Computed values

vdW-DF3-opt2 predicts that trigonal ordered LiBa0.5Ca0.5As [P-3m1] has a VRH shear modulus G of 33.10 GPa, a polycrystalline Young's modulus (Hill) of 79.12 GPa, a C11 of 94.27 GPa, a C12 of 18.00 GPa and a C13 of 25.53 GPa.
hybrid DFT (HSE06) predicts that monoclinic ordered GaP0.5Sb0.5 [C2/m] has a min. optical phonon freq. at Γ (imag. as negative) of 58.32 cm⁻¹.
DFT-PBEsol predicts that tetragonal Ti4AuZn [P4/mmm] has a min. optical phonon freq. at Γ (imag. as negative) of 82.92 cm⁻¹.
DFT (r2SCAN) gives Ta5Mo [Cmmm] a DOS near EF (about ±0.2 eV) of 1.067 states/eV per atom, a direction-averaged ωp of 6.759 eV and a direction-averaged ρλ of 6.186 10⁻¹⁶ Ω m².
PET-MAD-S 1.6 (machine-learned potential) gives tetragonal La2Sc2Si2N [I4/mmm] a C44 of 18.03 GPa, a ν (Hill average) of 0.289, an aggregate compressional wave velocity VP of 4.933 km/s, an isotropic aggregate VS of 2.685 km/s and a θD^el of 319.8 K.
In the lab, InP (F-43m) shows a hole mobility of 200 cm²/(V s) (300 K, handbook's upper value for pure samples). In the lab, InP (phase not stated) shows a hole mobility of 150 cm²/(V s) (high-purity, undoped) and a hole mobility of 150 cm²/(V s) (undoped, low field). PBEsol on HSE06 bands + SOC gives WZ indium(III) phosphide a hole drift mobility μp (⊥ c, T = 300 K) of 152.8 cm²/Vs, a μh (∥ c, 300 K) of 101.0 cm²/Vs, a mean in-plane hole mobility at room temperature (plane of strain) of 126.9 cm²/Vs and an out-of-plane hole mobility at room temperature (normal to the strain plane) of 152.8 cm²/Vs.
HISS predicts that tetragonal YScIn2N4 [P4mm] (+2% isotropic strain within the (001) plane) has an atomic volume of 12.9 Å3/atom.
PBEsol+DMFT predicts that trigonal Sc3MnPb2 [P-3m1] has a largest local d moment surviving at long times in the paramagnet of 3.524 Bohr magnetons and a highest instantaneous on-site magnetic moment of the d electrons of 3.650 Bohr magnetons.
hybrid DFT (HSE06) predicts that rhombohedral ordered Mg0.25Cd0.75Se [R3m] (fixed MgCd3S4 cell) has a computed smallest valence-to-conduction band gap at the same k-point of 2.148 eV.
OFR2 gives LaCo2PtAl2 [Cccm] an atomic volume of 16.0 Å3/atom.
optB88-vdW gives HfMoN2 [P312] a DOS near EF (about ±0.4 eV) of 0.330 states/eV per atom.
MS2 predicts that hexagonal TiZnAl [P-6m2] has a computed energy band gap of 0.00 eV.
PET-MAD-S 1.6 (machine-learned potential) gives rhombohedral ordered BaS0.25Se0.75 [R-3m] an atomic volume of 35.6 Å3/atom.
DD-r2SCANH gives BaTiAs2O8 [P-3m1] a computed energy band gap of 5.57 eV.
MS-PBEl predicts that rhombohedral AuAlS2 [R-3m] has an atomic volume of 19.6 Å3/atom.
DFT-PBEsol predicts that cubic Hg3PbSe4 [P-43m] (remark: doubtful) has an electron effective mass of 0.42 m_0.
vdW-DF3-opt2 gives orthorhombic Ti8PbGe3 [Imm2] (remark: doubtful: it includes the strain energy of another functional's geometry) an alloy formation enthalpy from the P63/mmc parent compounds Ti2Ge and Ti2Pb of 22.73 meV atom⁻¹.
hybrid DFT (HSE06) gives TiNbWAl [P4mm] a C13 of 119.9 GPa, a C33 of 249.4 GPa, a C44 of 73.90 GPa, a ν (Hill average) of 0.315, an aggregate compressional wave velocity VP of 5.545 km/s and an isotropic aggregate VS of 2.884 km/s.
hybrid DFT (HSE06) gives orthorhombic Pb3Ge5 [Amm2] (+1.5% isotropic strain within the (010) plane) a DOS near EF (about ±0.2 eV) of 0.145 states/eV per atom, an energy difference ΔE with respect to the unstrained lattice of 3.033 meV atom⁻¹ and a ⟨σ∥⟩ (tension positive) of 1.177 GPa.
DFT-PBEsol gives PtRuAl2 [Fm-3m] a crystal density of 10.78 g/cm^3, a mean nearest-neighbour distance of 2.597 Å, an a of 5.998 Å and an average distance from the Ru site to its 8 nearest neighbors of 2.597 Å.
DFT-PBEsol gives tetragonal Ag3BiTe4 [I4/mmm] a bulk modulus B of 65 GPa.
MACE-MPA-0 (machine-learned potential) gives tetragonal CaPtP [I4_1md] a bulk modulus B of 99 GPa.
MS-B86bl gives tetragonal BaCdIn3 [I4mm] a computed energy band gap of 0.00 eV.
DFT-PBEsol gives HfZrMoCu [F-43m] a ΔEf of -0.09 eV atom⁻¹.